Calculated properties

Compound & Symmetry & Case & Functional & Result & experiment \\
\hline
Nb₂NF₇ & C2/m & - & the Bethe-Salpeter equation (on r2SCAN's bands) & BSE binding energy of the lowest singlet exciton 2.682 eV; E(first bright exciton) − E(S1) 1541 meV; energy of the first non-dark singlet exciton relative to the lowest singlet 1008 meV; total oscillator strength of the lowest bright exciton 3.17 per nm³; oscillator strength f of the lowest-energy bright exciton, maximized over light polarization 9.5 per nm³; ΔEST 352.0 meV & - \\
cubic potassium tetrahydroborate & F-43m & - & the Bethe-Salpeter equation (on r2SCAN's bands) & BSE binding energy of the lowest singlet exciton 1.643 eV; E(first bright exciton) − E(S1) 238 meV; total oscillator strength of the lowest bright exciton 24.51 per nm³; oscillator strength f of the lowest-energy bright exciton, maximized over light polarization 24.5 per nm³ & - \\
cotunnite-type tin(II) chloride & - & - & the Bethe-Salpeter equation (on r2SCAN's bands) & BSE binding energy of the lowest singlet exciton 0.334 eV; E(first bright exciton) − E(S1) 0.000 meV; total oscillator strength of the lowest bright exciton 0.29 per nm³; ΔEST 276.2 meV & - \\
Y₂UO₆ & Immm & - & the Bethe-Salpeter equation (on r2SCAN's bands) & BSE binding energy of the lowest singlet exciton 0.690 eV; ΔEST 14.3 meV & - \\
antifluorite potassium monoxide & - & gap: G0W0 & the Bethe-Salpeter equation (on r2SCAN's bands) & BSE binding energy of the lowest singlet exciton 0.761 eV; E(first bright exciton) − E(S1) 0.000 meV; energy of the first non-dark singlet exciton relative to the lowest singlet 0.000 meV; total oscillator strength of the lowest bright exciton 2.91 per nm³; oscillator strength f of the lowest-energy bright exciton, maximized over light polarization 2.9 per nm³ & - \\
epsilon-molybdic oxide & - & - & the Bethe-Salpeter equation (on r2SCAN's bands) & BSE binding energy of the lowest singlet exciton 0.947 eV; E(first bright exciton) − E(S1) 0.000 meV; total oscillator strength of the lowest bright exciton 0.14 per nm³; oscillator strength f of the lowest-energy bright exciton, maximized over light polarization 0.4 per nm³; ΔEST 235.7 meV & - \\
InSnCl₃ & Cmcm & - & the Bethe-Salpeter equation (on r2SCAN's bands) & BSE binding energy of the lowest singlet exciton 0.201 eV; energy of the first non-dark singlet exciton relative to the lowest singlet 0.000 meV & - \\
LiCuMoO₄ & I-4 & - & the Bethe-Salpeter equation (on r2SCAN's bands) & BSE binding energy of the lowest singlet exciton 0.680 eV; E(first bright exciton) − E(S1) 0.000 meV; total oscillator strength of the lowest bright exciton 1.18 per nm³; ΔEST 111.7 meV & - \\
PbSb2O6-type strontium metaantimonate & P-31m & - & the Bethe-Salpeter equation (on r2SCAN's bands) & BSE binding energy of the lowest singlet exciton 0.743 eV; ΔEST 204.3 meV & - \\
NaTl₂BiCl₆ & Fm-3m & - & the Bethe-Salpeter equation (on r2SCAN's bands) & BSE binding energy of the lowest singlet exciton 0.586 eV; ΔEST 497.3 meV & - \\
scandium tribromide & R-3 & - & the Bethe-Salpeter equation (on r2SCAN's bands) & BSE binding energy of the lowest singlet exciton 1.164 eV; ΔEST 34.0 meV & - \\
delafossite copper scandium oxide & R-3m & - & the Bethe-Salpeter equation (on r2SCAN's bands) & BSE binding energy of the lowest singlet exciton 0.297 eV; E(first bright exciton) − E(S1) 0.000 meV; energy of the first non-dark singlet exciton relative to the lowest singlet 0.000 meV; total oscillator strength of the lowest bright exciton 4.21 per nm³; oscillator strength f of the lowest-energy bright exciton, maximized over light polarization 6.3 per nm³ & exciton binding 0.38 eV (the top of a reported range from 0.3 eV) \\
trisodium dithiophosphate & P2₁/c & gap: G0W0 & the Bethe-Salpeter equation (on r2SCAN's bands) & BSE binding energy of the lowest singlet exciton 1.354 eV; energy of the first non-dark singlet exciton relative to the lowest singlet 2 meV; ΔEST 548.9 meV & - \\
Na₂TiSe₂S & Pmmn & - & the Bethe-Salpeter equation (on r2SCAN's bands) & BSE binding energy of the lowest singlet exciton 0.449 eV; E(first bright exciton) − E(S1) 2 meV; energy of the first non-dark singlet exciton relative to the lowest singlet 2 meV; total oscillator strength of the lowest bright exciton 1.62 per nm³; oscillator strength f of the lowest-energy bright exciton, maximized over light polarization 4.9 per nm³; ΔEST 68.0 meV & - \\
dolomite-type barium titanium borate & R-3 & - & the Bethe-Salpeter equation (on r2SCAN's bands) & BSE binding energy of the lowest singlet exciton 1.160 eV; E(first bright exciton) − E(S1) 486 meV; energy of the first non-dark singlet exciton relative to the lowest singlet 486 meV; total oscillator strength of the lowest bright exciton 0.20 per nm³; oscillator strength f of the lowest-energy bright exciton, maximized over light polarization 0.3 per nm³; ΔEST 48.3 meV & - \\
magnesium bromide & R-3m & - & the Bethe-Salpeter equation (on r2SCAN's bands) & BSE binding energy of the lowest singlet exciton 0.405 eV; E(first bright exciton) − E(S1) 0.000 meV; total oscillator strength of the lowest bright exciton 1.17 per nm³; ΔEST 113.5 meV & - \\